DFT-HSE06 gives InAl4P4As in R3m a calculated band-gap energy of 1.90 eV.
DFT (LDA) gives the (010) surface of Cu-Ni-Sn compound Cu<sub>2</sub>Ni<sub>3</sub>Sn<sub>2</sub> in No. 8 (film thickness 3.9 Å) a calculated band-gap energy of 0.00 eV.
r²SCAN+SOC gives LaBiTe (lanthanum bismuth telluride) in No. 62 a calculated band-gap energy of 0.35 eV.
HISS+SOC predicts that the (100) surface of Pb4Se3Te in Imm2 (6.2 Å film) has a calculated band-gap energy of 1.25 eV.
HISS predicts that the (110) surface of Zr4TiZn5 in P4/mmm (9.2 Å film) has a calculated band-gap energy of 0.00 eV.
DFT-HSE06 gives the (100) surface of In5N2P2Sb in I-4m2 (7.8 Å film) a calculated band-gap energy of 0.00 eV.
WC gives the (110) surface of Y-Ni-Cu compound YNiCu in No. 51 (film thickness 9.4 Å) a calculated band-gap energy of 0.00 eV.
DFT-HSE06 predicts that the (10-10) surface of TlNO2 in P3121 (6.4 Å film) has a calculated band-gap energy of 3.27 eV.
HSE03 gives the Sc-Hf-Ir compound ScHfIr<sub>2</sub> in No. 65 a calculated band-gap energy of 0.00 eV.
DFT-HSE06 gives Rb<sub>2</sub>KCoH<sub>6</sub> (rubidium potassium cobalt hydride) in No. 225 a calculated band-gap energy of 4.38 eV.
BEEF-vdW predicts that the (010) surface of Y-Pt-Ag compound YPtAg in No. 63 (film thickness 19.0 Å) has a calculated band-gap energy of 0.00 eV.
DFT-HSE06 predicts that RuTlOCl<sub>4</sub> in No. 12 has a calculated band-gap energy of 0.00 eV.
optB86b-vdW predicts that Pd2PtF9 in P321 has a calculated band-gap energy of 0.00 eV.
DFT-HSE06 gives the (110) surface of Ni<sub>3</sub>Sn<sub>2</sub>Sb (nickel tin antimonide) in No. 63 (film thickness 17.7 Å) a calculated band-gap energy of 0.00 eV.
rVV10 gives SnGeS<sub>3</sub> in No. 14 a calculated band-gap energy of 1.17 eV. In experiments on SnGeS3 (P21/c), the band gap is 2.23 eV.
PBEsol+DMFT gives TiNbSe (titanium niobium selenide) in No. 129 a calculated band-gap energy of 0.00 eV.
optB88-vdW predicts that a (11-20) film of Cs3Rb3Bi2 (about 10 Å thick) has a calculated band-gap energy of 0.00 eV.
HSE12 predicts that the (11-20) facet of BaNiO3 in P63mc (5.6 Å thick film) has a calculated band-gap energy of 3.44 eV.
r²SCANh predicts that BeAg2SnTeS3 in P1, No. 1 has a calculated band-gap energy of 1.77 eV.
DFT-HSE06 gives the La-Y-Ag-Al compound LaY<sub>2</sub>Ag<sub>6</sub>Al<sub>6</sub> in No. 69 a calculated band-gap energy of 0.00 eV.
DFT-HSE06 gives the W-Mo-Ru-Pt compound WMoRuPt in No. 47 a calculated band-gap energy of 0.00 eV.
DFT-PBEsol predicts that the Mg-Pd-Zn compound MgPd<sub>6</sub>Zn<sub>5</sub> in No. 65 has a calculated band-gap energy of 0.00 eV.
HSEsol predicts that a thin (100)-oriented layer of Zr<sub>2</sub>Ge (zirconium germanide) (around 8 Å in thickness) has a calculated band-gap energy of 0.00 eV.
HSE12s predicts that the (11-20) surface of Hf<sub>2</sub>InC (hafnium indium carbide) in No. 160 (film thickness 6.6 Å) has a calculated band-gap energy of 0.00 eV. When bulk Hf2InC (211 MAX phase, P63/mmc) is measured, the band gap is 0 eV (a metal, no gap).
HISS+SOC predicts that the (010) surface of Al3B2P4As in Cm (7.1 Å film) has a calculated band-gap energy of 1.92 eV.
DFT-r2SCAN gives a (10-11) film of Na2Li2PbSb2 (about 8 Å thick (on the ordered crystal's own axes), with Cu for the outermost Li) a calculated band-gap energy of 0.51 eV.
DFT-HSE06 gives the (101) surface of Y-Sn compound Y<sub>5</sub>Sn<sub>3</sub> in No. 140 (film thickness 5.4 Å) a calculated band-gap energy of 0.00 eV.
DFT-r2SCAN gives KRbAl<sub>2</sub>As<sub>2</sub>O in No. 2 a calculated band-gap energy of 2.35 eV.
DFT-PBEsol gives RbSbTe<sub>2</sub> in No. 160 a calculated band-gap energy of 0.61 eV.
DFT-HSE06 gives the (100) surface of Y2Rh2Zn in C2/c (9.5 Å film) a calculated band-gap energy of 0.00 eV.
DFT (LDA) predicts that SrBi<sub>2</sub>O<sub>4</sub> (strontium bismuth oxide) in No. 12 has a calculated band-gap energy of 2.56 eV.
DFT-HSE06 gives Pt4Si in P4/nmm a calculated band-gap energy of 0.00 eV.